Simulation summary

Compound, Space group, System, Method, Remark, Result, measured
Fe5GaAl2, I4/mmm, "neutral Fe vacancy (next to 8 Fe), 32-atom cell", HSE12s, -, electronic density of states near the Fermi level (within about 0.4 eV) 0.250 states/eV per atom; spin polarization around the Fermi energy -13.83 %; total magnetic moment per cell 50 μB; maximum atom-resolved spin moment 3.155 μB, -
PtCoNiCu3, Cm, -, MS0, -, magnetic moment 0.51 μB per atom, -
Ba2TeSeS2, "Pm, #6", -, HSE06+D3, -, mixing enthalpy with respect to Cmcm BaSeS and Cmcm BaTeS 5.101 meV atom⁻¹, -
ScTe, Cmcm, -, PBEsol, -, cell volume per atom 24.4 A^3/atom, "ScTe (P63/mmc): volume = 24.71 Å³/atom (293 K, diffraction)"
HfRh6Si4, "P-6m2, #187", "Co-on-Rh substitution (CoRh) (5-fold site), 1 in 18", r2SCAN+rVV10, -, electronic density of states near the Fermi level (within about 0.4 eV) 0.394 states/eV per atom, -
(100) B19 NbPt surface, -, 6.9 Å film, PET-OMat-S (machine-learned potential), -, surface energy σ 1.95 J/m2, -
(10-10) Sr2Mg6Sn3 surface, "P-62m, #189", 7.5 Å film, vdW-DF2, -, work function Φ 3.71 eV, -
(11-20) VMo2CrN4 surface, "P-6m2, #187", 5.5 Å film, r2SCAN, -, mean distance to the closest neighbouring atom 1.962 Å; height difference between the highest and lowest nuclei in the film 4.043 Å; shortest interatomic distance d_min 1.893 Å, -
ScZr9In2, P4/mmm, "Mg substituting for In, 1 in 8", PBEsol, -, electronic density of states near the Fermi level (within about 0.4 eV) 1.086 states/eV per atom, -
Al5NAs4, "Cm, #8", -, PBEsol, -, hole effective mass (harmonic mean over directions) 0.414 mₑ; G_H 43.89 GPa; isotropic Young's modulus in the Voigt–Reuss–Hill (VRH) scheme 111.9 GPa; VRH Poisson's ratio 0.275; longitudinal sound speed in the polycrystalline material 6.103 km s⁻¹, -
Ca2Pt7GaP3, "I-4m2, #119", -, PBEsol, -, electronic density of states near the Fermi level (within about 0.4 eV) 0.346 states/eV per atom, -
Ni2Cu2Al2In, "Amm2, #38", -, PET-OMat-S (machine-learned potential), -, compression modulus 129 GPa, -
Al4P3As, Pmm2, "Pb substituting for Al (next to 4 P), 1 in 16", r2SCAN, -, lattice parameter a 3.945 Å; lattice parameter b 7.880 Å; lattice parameter c 5.576 Å; ⟨d⟩ from the doped site to its 4 NNs 2.689 Å; atomic volume change ΔΩ/Ω_0 2.678 %, -
Zr3Sn, Pm-3m, "As substituting for Sn, 1 in 8", r2SCAN, -, lattice parameter a 4.449 Å; ⟨d⟩ from the doped site to its 12 NNs 3.056 Å; atomic volume change ΔΩ/Ω_0 -1.305 %, -
(010) Ga2AlAs3 surface, "Cc, #9", 3.5 Å film, LDA, doubtful: it includes the strain energy of another functional's geometry, surface energy σ 0.62 J/m2, -
Zr2TiVC4, R3m, -, PBEsol, -, formation enthalpy -0.75 eV atom⁻¹, -
Nb3Cr, Fm-3m, "(110) surface, 4.5 Å film", HISS, -, work function Φ 4.37 eV, -
Ba2Ti5O9, "P4/mmm, #123", "neutral Ba monovacancy (VBa), 32-atom cell, from the pure elements", PBEsol, -, energy of formation 4.70 eV, -
(110) ordered Mg0.75Zn0.25Au surface, "P4/mmm, #123", 4.6 Å film, PBEsol, -, surface energy σ 0.93 J/m2, -
V3C2, "Cmcm, #63", -, PBEsol, -, cell volume per atom 9.5 A^3/atom, -
In4PAs2Sb, "I-4, #82", "N-on-As substitution (NAs) (site 2 of 2), 1 in 8", r2SCAN, -, lattice parameter a 6.112 Å; lattice parameter c 12.13 Å; ⟨d⟩ from the doped site to its 4 NNs 2.270 Å; atomic volume change ΔΩ/Ω_0 -3.457 %, -
(110) ZrAuGa surface, "Pnma, #62", 6.9 Å film, SOGGA, doubtful: it includes the strain energy of another functional's geometry, surface energy σ 1.96 J/m2, -
Hf4CuS8, "I-4m2, #119", "neutral Hf monovacancy (VHf), 26-atom cell", PBEsol, -, electronic density of states near the Fermi level (within about 0.4 eV) 0.349 states/eV per atom, -
SrMgLaIn, F-43m, "neutral Mg-on-La antisite, 32-atom cell, from the pure elements", r2SCAN-L, doubtful: it includes the strain energy of another functional's geometry, energy of formation 0.76 eV, -